Simulation summary

Within r2SCAN+rVV10, the potassium sodium chromium chloride KNaCrCl4 (space group P21, monoclinic) is found to have a mean atomic volume of 24.4 Å³/atom. elpasolite Cs2NaMoCl6 was studied in PBE, where its mean atomic volume equals 29.7 Å³/atom. Th2IrCl2 (space group P-3m1) was studied in HSE06+D3, where its mean atomic volume equals 26.9 Å³/atom. LiGe3SbTe5 (space group R3m) was studied in r2SCAN+rVV10, where its mean atomic volume equals 27.4 Å³/atom. the manganese iridium germanide MnIrGe (space group Pnma, orthorhombic) was studied in r2SCAN, where its mean atomic volume equals 15.2 Å³/atom. Within r2SCAN, F6 Rb2 Si1 (space group P-3m1, trigonal) is found to have a mean atomic volume of 15.0 Å³/atom. CuCr2S4 (space group Pbam) was studied in PBE, where its mean atomic volume equals 16.5 Å³/atom. In experiments on CuCr2S4 (Fd-3m), the volume is 16.91 Å³/atom (diffraction). Within r2SCAN, the platinum boride Pt8B (space group Fm-3m, cubic) is found to have a mean atomic volume of 14.7 Å³/atom. Within r2SCAN+rVV10, PaCl4F (space group I4/m) is found to have a mean atomic volume of 27.7 Å³/atom. Within HSE06, H5 Li3 N2 (space group C2, monoclinic) is found to have a mean atomic volume of 8.4 Å³/atom. Within r2SCAN, the copper manganese oxide Cu2MnO4 (space group Imma, orthorhombic) is found to have a mean atomic volume of 10.0 Å³/atom. Within r2SCAN, the lithium tantalum nickel antimonide LiTaNi2Sb2 (space group R3m, rhombohedral) is found to have a mean atomic volume of 17.2 Å³/atom. Within PBE, Hf5NiAu4 (space group P4/n) is found to have a mean atomic volume of 19.1 Å³/atom. Within PBE, I8 Se1 Tl10 (space group P1, triclinic) is found to have a mean atomic volume of 46.5 Å³/atom. Within r2SCAN+U, the sodium nickel oxide Na5Ni2O7 (space group C2/m, monoclinic) is found to have a mean atomic volume of 14.1 Å³/atom. the sodium chromium sulfide NaCr3S3 (space group P63/m, hexagonal) was studied in r2SCAN+rVV10, where its mean atomic volume equals 18.0 Å³/atom.